Calculated properties

Within rVV10, C10H4Br2N4S4 [P21/c] is found to have a directionally averaged hole effective mass (harmonic mean) of 1.170 m_e.
Y6Au4AlGa [Pmmm] was studied in HSE06, where its D(E) averaged from about 0.4 eV below to about 0.4 eV above E_F equals 0.424 states/eV per atom.
Cs2UO4 [I4/mmm] (+2.25% equibiaxial strain in (001)) was studied in PET-OMat-S+D3(BJ) (machine-learned potential), where its mean atomic volume equals 21.3 Å^3/atom.
Cr2FePt9 [P4/mmm] was studied in r²SCAN, where its D(E) averaged from about 0.4 eV below to about 0.4 eV above E_F equals 0.912 states/eV per atom, its spin polarisation of the electronic states near the Fermi level equals 37.41 %, its Hill-averaged shear modulus G_H equals 96.50 GPa, its Young's modulus (Voigt–Reuss–Hill average) equals 255.8 GPa, its elastic constant C11 equals 343.8 GPa and its elastic constant C12 equals 193.7 GPa.
RaSiCl6 [R-3] was studied in r²SCAN, where its mean atomic volume equals 24.8 Å^3/atom.
Within WC, ScHfSb [P4/nmm] is found to have a computed band gap of 0.00 eV.
Within LDA, HfPdMn [I4mm] is found to have a D(E) averaged from about 0.4 eV below to about 0.4 eV above E_F of 0.748 states/eV per atom and a largest local spin magnetic moment μ_spin of 2.908 μB.
In2Si [Fm-3m] was studied in WC, where its formation energy from the elements equals 0.22 eV atom⁻¹.
C4N5Se3 [P-1] was studied in r2SCAN+D3(BJ), where its formation energy from the elements equals 0.46 eV atom⁻¹.
OsHBr2Cl4 [C2/m] was studied in rev-vdW-DF2, where its largest local spin magnetic moment μ_spin equals 1.835 μB.
Within r²SCAN, MnCo2Sn [Fm-3m] is found to have a magnetic moment per atom of 1.31 μ_B/atom. As measured, MnCo2Sn (Fm-3m) has a saturation moment per atom of 1.258 μB (5 K, SQUID magnetometry).
Within mTASK, PdPtSi2 [P4mm] is found to have a D(E) averaged from about 0.2 eV below to about 0.2 eV above E_F of 0.181 states/eV per atom and an average v_F of 7.555 10⁵ m/s.
YFeGa [P4/nmm] was studied in rMS-RPBEl, where its D(E) averaged from about 0.2 eV below to about 0.2 eV above E_F equals 0.594 states/eV per atom.
Ti2CrIr2CuGa2 [P-4m2] was studied in vdW-DF, where its D(E) averaged from about 0.2 eV below to about 0.2 eV above E_F equals 0.535 states/eV per atom, its spin polarisation of the electronic states near the Fermi level equals -42.83 % and its largest local spin magnetic moment μ_spin equals 1.438 μB.
Within PBE+U, Co2PbF10 [C2] is found to have a magnetic moment per atom of 0.00 μ_B/atom.
Within r2SCAN+rVV10, Hf4Se2TeS5 [Cm] is found to have a mean distance between the hafnium site and the 6 closest atoms of 2.616 angstrom.
Within r²SCAN, Mn2Ag2AsS6 [C2/m] (spin-restricted) is found to have a computed band gap of 0.00 eV.
Within r2SCAN+rVV10, TaCuB [Cmcm] (P = 8 GPa) is found to have a mean atomic volume of 11.0 Å^3/atom.
EuRhGe3 [I4mm] was studied in PBEsol, where its density equals 8.252 g/cm3, its mean distance to the closest neighbouring atom equals 2.554 angstrom, its cell parameter a equals 4.362 angstrom, its lattice parameter c equals 9.998 angstrom and its mean distance between the rhodium site and the 5 closest atoms equals 2.409 angstrom. Experiment gives EuRhGe3 (I4mm) a = 4.413, c = 10.091 Å.
Sc6IrCo5 [Cmmm] was studied in PBEsol, where its incompressibility equals 136 GPa.
cinnabar-type HgO (+1% uniaxial deformation along [11-20]) was studied in PET-OMAD-S+D3(BJ) (machine-learned potential), where its mean atomic volume equals 15.4 Å^3/atom. When unstrained HgO (Imm2) is measured, the volume is 16.13 Å³/atom (diffraction).
Within HSE06, V11Ir [Immm] is found to have a mean atomic volume of 13.0 Å^3/atom.
AlTi2C [Cmmm] was studied in PET-OMat-S (machine-learned potential), where its formation energy from the elements equals -0.27 eV atom⁻¹.
Within EAM (force field), CoNi5Cu4 [P4/mmm] (-0.8% uniaxial deformation along [100]) is found to have a strain energy E_s of 0.483 meV atom⁻¹ and a longitudinal stress in uniaxial tension (+) or compression (−) of -1.741 GPa.